Simulation summary

At the HSE06+D3 level, V (No. 229) shows a lattice constant a of 2.923 Å. Experimentally, it has a = 3.03 Å (bcc).
At the HSE06+D3 level, K2Mo2O7 (P-1) shows a lattice constant a of 6.870 Å, a lattice constant b of 7.172 Å, a lattice constant c of 7.489 Å, a cell angle α of 82.42 degrees, a cell angle β of 68.73 degrees and a cell angle γ of 85.88 degrees.
According to revPBE+D3, rutile-type MnF2 (remark: D3 may have made this false) has a lattice constant a of 4.910 Å and a lattice constant c of 3.337 Å. Measurements on it find a = 4.873 Å (rutile).
At the revTPSS level, hcp Ho shows a lattice constant a of 3.549 Å and a lattice constant c of 5.513 Å. In experiments on it, a = 3.577, c = 5.616 Å (α, hcp).
At the r²SCAN+D3 level, cubic ZrO2 (No. 225) shows a lattice constant a of 5.077 Å. Experiment gives it a = 5.12 Å (cubic fluorite).
According to r2SCAN, MgCu2-type GdAl2 has a lattice constant a of 7.883 Å. Experimentally, it has a = 7.902 Å (MgCu2 type, X-ray diffraction).
According to LDA, C15 TaV2 has a lattice constant a of 6.986 Å. When TaV2 (Fd-3m) is measured, a = 7.16 Å (diffraction).
According to B3LYP, CaC2-type LuC2 has a lattice constant a of 3.631 Å and a lattice constant c of 6.055 Å. Measurements on LuC2 (I4/mmm) find a = 3.563, c = 5.964 Å (diffraction).
At the SCAN level, N3 P1 Zn2 (No. 36) shows a lattice constant a of 9.305 Å, a lattice constant b of 5.437 Å and a lattice constant c of 4.928 Å. Experimentally, N3 P1 Zn2 (Cmc21) has a = 9.418, b = 5.44, c = 4.948 Å (powder X-ray diffraction, on the paper's own axes).
According to rVV10, CsCl-type YIr has a lattice constant a of 3.459 Å. Experimentally, it has a = 3.4 Å.
According to r²SCAN+rVV10, iseite (Mn2Mo3O8) has a lattice constant a of 5.769 Å and a lattice constant c of 10.173 Å. In the lab, it shows a = 5.799, c = 10.268 Å (diffraction).
According to PBE0, K2Cd(CN)4 (Fd-3m) has a lattice constant a of 12.972 Å. In experiments on K2Cd(CN)4 (Fd-3m), a = 12.84 Å (spinel).